Simulation summary

RbVOBr<sub>3</sub>Cl [P1]; PBEsol (remark: doubtful); mean electronic dielectric constant ε<sub>∞</sub> 4.500; mean long-wavelength refractive index 2.121
CuInSSe [I2<sub>1</sub>2<sub>1</sub>2<sub>1</sub>], -2.25% uniaxial deformation along [001]; CHGNet 0.3.0 (machine-learned potential); softest optical mode frequency at q = 0 (negative if unstable) 45.08 cm⁻¹
PNO [P3<sub>2</sub>]; HSE06; computed E<sub>g</sub> 7.17 eV
SrSbO<sub>2</sub>Cl [Cmcm]; r2SCAN+D3(BJ)-ATM; mean electronic dielectric constant ε<sub>∞</sub> 3.857; mean long-wavelength refractive index 1.964
TiCr<sub>5</sub> [C2/m], under biaxial strain of -0.8% in the (010) plane; MACE-MPA-0 (machine-learned potential); softest optical mode frequency at q = 0 (negative if unstable) 171.3 cm⁻¹
CsRbH2S2 [Pm], +0.75% biaxial strain in the (100) plane; PBEsol; E<sub>strain</sub> 0.173 meV atom⁻¹; mean in-plane stress σ<sub>∥</sub> (positive = tensile) 0.135 GPa
Ta<sub>2</sub>CrMn<sub>2</sub>Co [C2/m]; WC (remark: doubtful: it includes the strain energy of another functional's geometry); E<sub>f</sub> -0.23 eV per atom
NiZnAs [F-43m]; MACE-MPA-0 (machine-learned potential) (remark: without LO-TO splitting); highest phonon wavenumber at q = 0 (without LO–TO splitting) 178 cm⁻¹
Nb<sub>2</sub>Cr<sub>3</sub>Mo [R-3m], under biaxial strain of +0.5% in the (0001) plane; LDA; electronic DOS in a window of about ±0.2 eV centered on the Fermi energy 1.264 states/eV per atom
W<sub>2</sub>Ta [Cmmm]; HSEsol; electronic DOS in a window of about ±0.2 eV centered on the Fermi energy 0.366 states/eV per atom
AuGeTe4 [C2/m], -1.2% biaxial strain in the (010) plane; r2SCAN; electronic DOS in a window of about ±0.2 eV centered on the Fermi energy 0.502 states/eV per atom; E<sub>strain</sub> 1.745 meV atom⁻¹; mean in-plane stress σ<sub>∥</sub> (positive = tensile) -0.882 GPa
Ag<sub>6</sub>TeS<sub>6</sub> [R-3m]; r2SCAN; electronic DOS in a window of about ±0.4 eV centered on the Fermi energy 0.341 states/eV per atom
InHgBi2Sb2 [Pm]; HSE06; Debye temperature from elastic constants 122.2 K
Ti<sub>2</sub>Rh<sub>4</sub>Ni<sub>2</sub>B [I4/mmm]; LDA (remark: doubtful: it includes the strain energy of another functional's geometry); E<sub>f</sub> -0.64 eV per atom
ordered Cd<sub>0.75</sub>Mg<sub>0.25</sub>S<sub>0.5</sub>Te<sub>0.5</sub> [P3m1], at a pressure of 6 GPa; r2SCAN0; computed E<sub>g</sub> 1.96 eV
ScZrNi<sub>2</sub> [Amm2]; revTPSS; electronic DOS in a window of about ±0.2 eV centered on the Fermi energy 0.714 states/eV per atom; mean carrier speed at the Fermi energy 3.203 10⁵ m/s
HfZr<sub>5</sub>Ga<sub>3</sub>N<sub>3</sub> [Cm]; PET-OMAD-S (machine-learned potential); V/N 15.7 Å³/atom
diamond cubic Sn, +6.75% [110]/[001] shear strain; HSE12s; computed E<sub>g</sub> 0.00 eV; vs lab value: unstrained Sn (α (gray tin), Fd-3m): band gap = 0.0 eV (zero-gap)
Zn5S2Se2Te [I-4m2]; r2SCAN; V/N 22.5 Å³/atom
HgMoO<sub>4</sub> [C2/c], under biaxial strain of -2.4% in the (100) plane; r2SCAN+SOC; V/N 13.4 Å³/atom; vs lab value: unstrained HgMoO4 (C2/c): volume = 13.58 Å³/atom (diffraction)
ordered Sn<sub>0.25</sub>Ge<sub>0.75</sub> [R-3m], +1% uniaxial deformation along [11-20]; PBEsol; V/N 25.9 Å³/atom
CsPbBr<sub>3</sub> [R-3c], under biaxial strain of -1.5% in the (0001) plane; HSE06; computed minimum direct energy gap 2.546 eV; E<sub>strain</sub> 1.656 meV atom⁻¹; mean in-plane stress σ<sub>∥</sub> (positive = tensile) -0.424 GPa
RaCd<sub>2</sub>Sb<sub>2</sub> [P-3m1]; PBEsol (remark: without LO-TO splitting); highest phonon wavenumber at q = 0 (without LO–TO splitting) 136 cm⁻¹
CoMo3 [Immm], +1% uniaxial strain along [001]; HISS; magnetic moment per atom 0.58 μB/atom
Mg3CdS4 [P-43m]; HSE06; computed minimum direct energy gap 3.756 eV
Ba<sub>2</sub>CdH<sub>6</sub> [Fm-3m]; PET-OMAD-S+D3(BJ) (machine-learned potential); polycrystalline longitudinal sound velocity 3.763 km s⁻¹; polycrystalline shear wave velocity 2.205 km s⁻¹; Debye temperature from elastic constants 304.4 K
CaPt3Al2 [P6/mmm]; PBEsol; electronic DOS in a window of about ±0.2 eV centered on the Fermi energy 0.258 states/eV per atom; VRH shear modulus G 80.89 GPa; VRH-averaged elastic modulus E 205.4 GPa; second-order elastic constant C<sub>11</sub> 258.5 GPa; second-order elastic constant C<sub>12</sub> 74.84 GPa; second-order elastic constant C<sub>13</sub> 93.62 GPa
RbCdBiI6 [P312], at 4.5 GPa; PBEsol; softest optical mode frequency at q = 0 (negative if unstable) -34.03 cm⁻¹; mean electronic dielectric constant ε<sub>∞</sub> 5.715; mean long-wavelength refractive index 2.391; Δn (n<sub>e</sub> − n<sub>o</sub>) -0.085
CsYSe<sub>2</sub> [P-3m1]; HSE06; E<sub>f</sub> -1.93 eV per atom
beta-ZrSi [Cmcm], uniaxial strain ∥ [010]: +2.4%, transverse dimensions constant; PBEsol; electronic DOS in a window of about ±0.2 eV centered on the Fermi energy 0.287 states/eV per atom; mean carrier speed at the Fermi energy 5.062 10⁵ m/s; E<sub>strain</sub> 10.04 meV atom⁻¹; σ (uniaxial, tension positive) 7.534 GPa
Ta2NbWRu2 [Cmmm], -1.5% uniaxial strain along [001]; HSE06; electronic DOS in a window of about ±0.2 eV centered on the Fermi energy 0.387 states/eV per atom; E<sub>strain</sub> 4.612 meV atom⁻¹; σ (uniaxial, tension positive) -6.147 GPa
Ba<sub>2</sub>SH<sub>2</sub> [P-3m1]; PBEsol; harmonic mean of the directional hole effective masses 0.651 m₀; VRH shear modulus G 19.96 GPa; VRH-averaged elastic modulus E 50.78 GPa; second-order elastic constant C<sub>11</sub> 62.37 GPa; second-order elastic constant C<sub>12</sub> 21.99 GPa